Computed values

crystal  symmetry  case  observed  theory  remark  result
SmVO3  P21/c  -  -  DFT-HSE06  4f levels left out  theoretical lowest direct bandgap 2.79 eV
Cu2CdIn2Se5  Cm  -  -  GW (G0W0@HSE06)  -  theoretical lowest direct bandgap 0.86 eV
PuNCl  R-3m  -  -  r2SCAN+rVV10  -  theoretical lowest direct bandgap 0.64 eV
Cu2GaAlS4  I-4  -  -  GW (G0W0@r2SCAN)  -  theoretical lowest direct bandgap 2.69 eV; theoretical E_g^SOC 2.69 eV; theoretical direct band gap with SOC 2.69 eV
TiFeIrAl  F-43m  -  -  GW (G0W0@r2SCAN)  -  theoretical lowest direct bandgap 0.60 eV; QP renormalization factor Z_VBM 0.72; theoretical E_g^SOC 0.51 eV; theoretical direct band gap with SOC 0.58 eV
thallium gallium telluride  I4/mcm  -  -  vdW-DF3-opt2  -  theoretical lowest direct bandgap 0.43 eV
SrLa2Ta2N6  I4/mmm  -  -  GW (G0W0@r2SCAN)  -  theoretical lowest direct bandgap 0.67 eV; theoretical E_g^SOC 0.66 eV; theoretical direct band gap with SOC 0.66 eV
La2O2(O2)  C2/m  -  -  GW (G0W0@r2SCAN)  -  theoretical lowest direct bandgap 5.87 eV; theoretical E_g^SOC 5.77 eV; theoretical direct band gap with SOC 5.88 eV
RbLiBiF6  P-31c  -  -  DFT-r2SCAN  -  theoretical lowest direct bandgap 0.68 eV; theoretical E_g^SOC 0.56 eV
cesium silver bismuth chloride double perovskite  -  cell and ions relaxed in r2SCAN+rVV10  -  G0W0@PBE  -  theoretical lowest direct bandgap 4.43 eV
AgCuHgSnTe4  I-4  -  -  GW (G0W0@HSE06)  -  theoretical lowest direct bandgap 0.37 eV
Cu2ZnGeTeS3  Cm  -  -  GW (G0W0@r2SCAN)  -  theoretical lowest direct bandgap 1.13 eV; theoretical E_g^SOC 1.13 eV; theoretical direct band gap with SOC 1.13 eV
BiGaV2S6  P21/m  -  -  DFT-HSE06  -  theoretical lowest direct bandgap 1.67 eV; theoretical E_g^SOC 1.63 eV
LaMg2TaN4  Pmn21  -  -  GW (G0W0@r2SCAN)  -  theoretical lowest direct bandgap 3.90 eV; theoretical E_g^SOC 3.64 eV; theoretical direct band gap with SOC 3.88 eV
Ca6N3Se  P21/m  -  -  DFT-r2SCAN  -  theoretical lowest direct bandgap 1.13 eV
Fe2OsCl8  P-1  -  -  DFT-HSE06  -  theoretical lowest direct bandgap 1.31 eV
Cu2InGaSe4  I-42m  -  -  GW (G0W0@HSE06)  -  theoretical lowest direct bandgap 1.13 eV; theoretical E_g^SOC 1.09 eV; theoretical direct band gap with SOC 1.09 eV
trigonal magnesium antimonide  -  -  -  revTPSS  -  theoretical lowest direct bandgap 1.33 eV
sulvanite copper niobium selenide  -  r2SCAN-optimized structure  smallest direct gap 2.45 eV (powder, optical absorption)  G0W0@HSE06  -  theoretical lowest direct bandgap 3.01 eV
AgZn2GaO4  I-42m  -  -  GW (G0W0@r2SCAN)  -  theoretical lowest direct bandgap 2.37 eV; theoretical E_g^SOC 2.05 eV; theoretical direct band gap with SOC 2.33 eV
Ba5P2O  Pnma  -  -  r2SCAN+rVV10  -  theoretical lowest direct bandgap 0.20 eV
PbTiO3  P21/m  -  -  DFT-HSE06  -  theoretical lowest direct bandgap 4.07 eV
Ba2NbO4  P21/c  -  -  DFT-HSE06  -  theoretical lowest direct bandgap 1.36 eV
K4Al3Si3O12  P-43n  -  -  DFT-r2SCAN  -  theoretical lowest direct bandgap 0.85 eV